Calculated properties

formula, symmetry, system, theory, volume [A^3/atom], expt.
AsBTi₂, Cmcm, -, PET-OMAD-S (machine-learned potential), 13, -
OS₂Se₃Sn₄Te₂, Pm, ε_biax = +0.8% in the (001) plane, rev-vdW-DF2, 26, -
AgCuO₄Sc₂, C2/m, 3 GPa, DFT (r2SCAN), 13, -
PtSi, C2/m, -, DFT-PBEsol, 16, PtSi (Pnma): volume = 14.95 Å³/atom (diffraction)
SrCaNb2O6, Pmn21, +1.5% uniaxial strain along [010], PET-OMat-S (machine-learned potential), 13, -
Pd6Se, R-3m, -, DFT-PBEsol, 15, -
Br₂Cl₄CsNbRb, I-4m2, under uniaxial strain of -1.5% in the [001] direction, DFT-PBEsol, 30, -
ClHSTi, R3m, -, HSE06+D3, 15, -